DFT results

Task: estimate the r2SCAN+rVV10 result for Bi2 Li3 Pd1 Y1 in R3m.
Answer: V/N 21 Å³/atom

Task: estimate the GGA-PBEsol result for BaZnSb8 in P4/nmm.
Answer: V/N 29 Å³/atom

Task: estimate the r²SCAN result for YRh6As4 in P-6m2.
Answer: V/N 16 Å³/atom

Task: estimate the r²SCAN result for O3 Rb2 Zn2 in Pbam.
Answer: V/N 19 Å³/atom

Task: estimate the r2SCAN+rVV10 result for HfBeB in P63/mmc.
Answer: V/N 11 Å³/atom

Task: estimate the GGA-PBEsol result for Pb2 Sn1 Sr1 in P4/mmm.
Answer: V/N 29 Å³/atom

Q: What does r2SCAN+rVV10 give for Mg7 N3 O5 Ta1 in P4mm?
A: The V/N is 10 Å³/atom.

Task: estimate the r²SCAN result for Ag1 O6 Rb1 Ta2 in Fm-3m.
Answer: V/N 13 Å³/atom

Task: estimate the r2SCAN+D4 result for LiGe2Cl3 in P-3m1.
Answer: V/N 26 Å³/atom

Task: estimate the r2SCAN+rVV10 result for Ba1 Ge3 O9 Sn1 in P-6c2.
Answer: V/N 15 Å³/atom
In the lab, it shows a volume of 15.04 Å³/atom (diffraction).

Q: What does GGA-PBE give for antifluorite diberyllium boride?
A: The V/N is 8 Å³/atom.
Experimentally, Be2B (Fm-3m) has a volume of 8.49 Å³/atom (diffraction).

Task: estimate the optB86b-vdW result for HgB4N4 in P-6m2.
Answer: V/N 16 Å³/atom

Task: estimate the r²SCAN result for Al4 S4 Sn1 in Pa-3.
Answer: V/N 23 Å³/atom

Task: estimate the r²SCAN result for Al2 Ga1 Li3 O6 in P4_32_12.
Answer: V/N 11 Å³/atom

Q: What does r2SCAN+rVV10 give for RbAuTe in Pmma?
A: The V/N is 35 Å³/atom.
Measurements on RbAuTe (Pmma) find a volume of 36.20 Å³/atom (diffraction).

Q: What does r2SCAN+rVV10 give for LiNO3 in R-3c?
A: The V/N is 9 Å³/atom.

Q: What does r²SCAN give for GeSb2 in Pnma?
A: The V/N is 30 Å³/atom.

Q: What does r2SCAN+rVV10 give for Cd2 Ge1 Se4 in I-4?
A: The V/N is 26 Å³/atom.

Q: What does r²SCAN give for LiH in P63/mmc?
A: The V/N is 9 Å³/atom.
Experiment gives LiH (Fm-3m) a volume of 8.16 Å³/atom (diffraction).

Task: estimate the GGA-PBE result for CsK4Bi2I in P4/mmm.
Answer: V/N 52 Å³/atom

Q: What does r²SCAN give for Ga1 Zn2 in P-6m2?
A: The V/N is 16 Å³/atom.

Task: estimate the r2SCAN+rVV10 result for Cl5 Cu1 Li4 in I4/mmm.
Answer: V/N 16 Å³/atom

Task: estimate the GGA-PBEsol result for Be3 Ir3 Os1 Pt1 in P4mm.
Answer: V/N 12 Å³/atom

Q: What does r2SCAN+rVV10 give for Bi2 Sn5 Y3 in Cmmm?
A: The V/N is 27 Å³/atom.

Q: What does r2SCAN+rVV10 give for mercury selenogallate (HgGa2Se4) in I-42m?
A: The V/N is 25 Å³/atom.

Q: What does HSE give for Hg2 O8 Te2 W1 in C2/c?
A: The V/N is 21 Å³/atom.

Q: What does r²SCAN give for Co1 Li1 Nb1 Se4 in P3m1?
A: The V/N is 19 Å³/atom.

Q: What does r²SCAN give for Ba1 Br1 N3 in P2_1/m?
A: The V/N is 21 Å³/atom.

Task: estimate the GGA-PBE result for B2 CoBe.
Answer: V/N 9 Å³/atom
In the lab, CoBe (Pm-3m) shows a volume of 8.85 Å³/atom (diffraction).

Task: estimate the r2SCAN+D4 result for Mo1 P1 Se2 in P-3m1.
Answer: V/N 21 Å³/atom

Q: What does r²SCAN give for NaIOF4 in I4?
A: The V/N is 22 Å³/atom.

Task: estimate the r2SCAN+rVV10 result for Pd2AuTl3 in Cmmm.
Answer: V/N 22 Å³/atom